Crystal, Space group, Case, experiment, Theory, Remark, Result
tetragonal Ba₂ZrHfO₆, "P4/mmm, no. 123", -, -, DFT (PBEsol), -, lowest zone-centre optic mode frequency (negative when imaginary) 78.98 1/cm
tetragonal Li₂MgCdAs₂, "P4̄m2, no. 115", -, -, DFT (PBEsol), without LO-TO splitting, highest phonon wavenumber at q = 0 (without LO–TO splitting) 373 1/cm
orthorhombic Ag₅Zn, "Pmmm, no. 47", -, -, GAM, -, heat of formation 0.0 eV per atom
rhombohedral PbB₂SnO₆, "R3̄, no. 148", uniaxial [0001] strain of +1%, -, DFT (PBEsol), -, ε_s 15
MgCdZn2S4, P-42m, "+2% biaxial strain in the (001) plane, other dimensions held", -, PBEsol+D3(BJ), -, strain energy per atom 7.039 meV atom⁻¹; mean biaxial stress (tension positive) 2.812 GPa
orthorhombic Sr₃MgO₄, "Cmmm, no. 65", -, -, HLE16, -, calculated band gap E_g 4.5 eV
orthorhombic Mg₂In₂IBr₃Cl₂, "Fmmm, no. 69", -, -, BEEF-vdW, doubtful, hole effective mass (harmonic mean over directions) 0.669 mₑ
Na2BaP2, I4/mmm, -, -, DFT (PBEsol), -, heat of formation -0.6 eV per atom
B3 magnesium telluride, -, "+2% strain along [001], no Poisson relaxation", unstrained MgTe (F-43m): band gap = 3.6 eV, DFT (r2SCAN), -, calculated band gap E_g 3.0 eV
RuPt, P-6m2, -, -, DFT (PBEsol), -, bulk resistivity at room temperature 19 μΩ-cm
tetragonal KRb₃Ag₄Se₄, "I4mm, no. 107", sheared by +3.6% between the [001] and [110] axes, -, MACE-MPA-0 (machine-learned potential), without LO-TO splitting, highest phonon wavenumber at q = 0 (without LO–TO splitting) 128 1/cm
tetragonal Cs₂CdGeS₄, "I4̄, no. 82", -, -, SCAN+rVV10, -, electron effective mass 0.46 mₑ
trigonal Ba₃Zr₂PbO₉, "P3̄m1, no. 164", "biaxial ε_∥ = -2.25%, (0001) plane", -, hybrid DFT (HSE06), -, calculated band gap E_g 4.7 eV
MgGeSb2, I-42d, at 1.5 GPa, -, hybrid DFT (HSE06), -, lowest zone-centre optic mode frequency (negative when imaginary) 44.84 1/cm
rhombohedral CdAlAsS, "R3m, no. 160", -, -, SOGGA11-X, -, calculated band gap E_g 3.9 eV
InAl2NP2, P3m1, -, -, PET-OMat-S (machine-learned potential), -, atomic volume 19 Å³ per atom
tetragonal Ir₂InGe, "P4/mmm, no. 123", -, -, DFT (PBEsol), -, bulk elastic modulus 212 GPa
cubic Na₃AgCl₃Br, "Pm3̄m, no. 221", -, -, AM05, -, "maximum zone-centre phonon frequency ω_max of the modelled cell 191.3 1/cm; E_mix (ref. Na₄Cl₃Br and Ag₄Cl₃Br, both Pm3̄m) 15.91 meV atom⁻¹"
trigonal Mg₄CdZnO₆, "P3̄m1, no. 164", -, -, SevenNet-0+D3(BJ) (machine-learned potential), -, bulk elastic modulus 152 GPa
rhombohedral PbSi₇C₈, "R3m, no. 160", -, -, PET-OMat-S+D3(BJ) (machine-learned potential), without LO-TO splitting, highest phonon wavenumber at q = 0 (without LO–TO splitting) 928 1/cm
tetragonal In₂AlN₃, "I4̄m2, no. 119", "biaxial ε_∥ = +1.5%, (001) plane", -, M06-HF, -, calculated E_g^dir 7.756 eV
cubic CsCdCl3, Pm-3m, "+4.5% biaxial strain in the (001) plane, other dimensions held", -, DFT (r2SCAN), without LO-TO splitting, highest phonon wavenumber at q = 0 (without LO–TO splitting) 220 1/cm
cubic Ta₃Cu, "Pm3̄n, no. 223", -, -, DFT (r2SCAN), without LO-TO splitting, highest phonon wavenumber at q = 0 (without LO–TO splitting) 252 1/cm
rhombohedral Ba₂InBiO₆, "R3̄, no. 148", -, -, TM, -, hole effective mass (harmonic mean over directions) 1.776 mₑ